Simulation summary

compound & symmetry & system & method & result & measured \\
\hline
ordered In$_{0.5}$Ga$_{0.5}$N & P-4m2 & (100) plane strained biaxially by +2%, remaining dimensions unchanged & SCAN0 & calculated min. direct gap 1.940 eV & In0.5Ga0.5N (alloy, wurtzite, P63mc): band gap = 1.75 eV (film, 295 K, optical absorption) \\
MnReGa2Si2 & Imma & - & r2SCAN meta-GGA & electron band mass 0.77 m0 & - \\